DFT results

Calculations on 2H-AlN (pressure: 1.5 GPa) with PBE0@PBE yield a computed minimum direct band gap of 6.245 eV. Measurements on AlN (2H, P63mc) at ambient pressure find a band gap of 6.2 eV (direct).
With PBE0@PBE, we obtain for ordered Ge0.5Si0.5C (space group R3m, #160) (under biaxial strain of +2.4% in the (0001) plane, other dimensions fixed) a computed minimum direct band gap of 3.501 eV.
Calculations on BN (space group F-43m) (at 2 GPa) with DFT-PBEsol yield a computed minimum direct band gap of 8.824 eV. When BN (hexagonal (layered), P63/mmc) is measured, the smallest direct gap is 6.42 eV (film, 300 K, photocurrent excitation spectroscopy).
With HSE06@PBE, we obtain for zinc-blende GaP (space group F-43m, #216) (pressure: 1 GPa) a computed minimum direct band gap of 2.892 eV. Experiment gives GaP (zincblende, F-43m) at ambient pressure a smallest direct gap of 2.78 eV (300 K, at zone centre).
Calculations on sphalerite ZnSe (pressure: 1 GPa) with GW (G0W0@PBE) yield a computed minimum direct band gap of 2.463 eV. In the lab, ZnSe (F-43m) at ambient pressure shows a band gap of 2.58 eV (298 K, direct).
With HSE06@PBE, we obtain for K3Sb (space group P63/mmc, #194) a computed minimum direct band gap of 1.033 eV. As measured, it has a band gap of 1.1 eV (hexagonal, n-type photocathode).
Calculations on zinc-blende BP (space group F-43m, #216) (under biaxial strain of +2.4% in the (001) plane, other dimensions fixed) with GW (G0W0@PBE) yield a computed minimum direct band gap of 4.032 eV. Experiment gives BP (F-43m) a smallest direct gap of 4.25 eV (film, photo- and electroreflectance).
With GW (G0W0@PBE), we obtain for cubic SrF2 (space group Fm-3m) (-3.6% biaxial strain in the (001) plane) a computed minimum direct band gap of 10.33 eV.